{"formula": "ZrGe2SiO8", "sg": "C2", "xc": "rSCAN", "computed direct band gap [eV]": 4.944}
{"formula": "Cs4NiAu6Ge2", "sg": "R-3m", "xc": "PBE", "magnetic moment per atom [μB/atom]": 0.00}
{"formula": "Zr2SnHfO8", "sg": "I-42m", "case": "in the unit cell of Zr2SnGeO8", "xc": "PBE", "computed electronic band gap [eV]": 3.74}
{"formula": "TiSiN2O", "sg": "Cc", "case": "+2.4% biaxial strain in the (001) plane, other dimensions held", "xc": "MACE-MPA-0+D3(BJ) (machine-learned potential)", "remark": "doubtful: it relaxed to a cell whose proportions differ from the given one's by over 8%", "lowest optical-branch frequency at the BZ center (negative for an imaginary mode) [1/cm]": 135.5}
{"formula": "SrGa2In2", "sg": "Imm2", "case": "(010) in-plane biaxial strain of -1.6%", "xc": "SevenNet-l3i5 (machine-learned potential)", "E(ε) − E(0) [meV atom⁻¹]": 1.405, "average in-plane normal stress (+ tensile, − compressive) [GPa]": -0.557}
{"formula": "rock-salt lutetium monosulfide", "case": "(110) in-plane biaxial strain of -1%", "experiment": "unstrained LuS (Fm-3m): volume = 18.85 Å³/atom (diffraction)", "xc": "PBEsol", "volume per atom [Å3/atom]": 18.5}
{"formula": "KTl2CrO3", "sg": "Pnma", "xc": "PBE+U", "a-axis lattice constant [Å]": 7.325, "cell length b [Å]": 7.085, "unit-cell parameter c [Å]": 10.87}
{"formula": "HfZrN2", "sg": "P4/mmm", "xc": "r²SCAN+rVV10", "electronic density of states near the Fermi level (within about 0.2 eV) [states/eV per atom]": 0.295, "mean carrier speed at the Fermi energy [10⁵ m/s]": 10.64}
{"formula": "ordered GaTe0.5S0.5", "sg": "Fmmm", "case": "at a pressure of 4.5 GPa", "xc": "r²SCAN", "largest S–ligand distance in the first coordination shell [Å]": 2.290, "volumetric strain [%]": -11.69}
{"formula": "Al2PAs", "sg": "Cm", "xc": "PBE", "minimum first-shell coordination distance d_min of P [Å]": 2.382, "largest P–ligand distance in the first coordination shell [Å]": 2.405}
{"formula": "GeSi2N4", "sg": "Pm", "xc": "GFN1-xTB (tight binding)", "directionally averaged hole effective mass (harmonic mean) [m_e]": 1.974}
{"formula": "zinc-blende tin carbide", "sg": "F-43m", "case": "uniaxial strain ε = +0.8% along [110]", "xc": "BLYP", "computed electronic band gap [eV]": 0.19}
{"formula": "HfZrP2Cl2", "case": "2D form", "xc": "HSE06@PBE", "computed electronic band gap [eV]": 2.78}
{"formula": "In2V2O3S3", "sg": "C2", "case": "+1.6% biaxial strain in the (001) plane", "xc": "PBE", "a-axis lattice constant [Å]": 11.00, "cell length b [Å]": 5.853, "unit-cell parameter c [Å]": 6.231, "calculated density [g cm⁻³]": 4.548, "mean NN distance [Å]": 2.156, "minimum first-shell coordination distance d_min of O [Å]": 1.906}
{"formula": "MoVS4", "sg": "P-6m2", "xc": "optB88-vdW", "volume per atom [Å3/atom]": 18.0}
{"formula": "Li2TiWO6", "sg": "P4/m", "xc": "HSE06", "computed electronic band gap [eV]": 2.85}